First-principles data

[DFT-HSE06] vacancy-ordered double perovskite Cs2PtBr6 in Fm-3m: calculated smallest valence-to-conduction band separation at the same k-point = 2.28 eV [experimental value: optical gap 1.88 eV (powder)]
[DFT-r2SCAN] Li₄NCl in R-3m: mass per unit volume = 1.71 g cm⁻³, energy relative to competing phases = -7 meV/atom, energy of cohesion = 3.07 eV atom⁻¹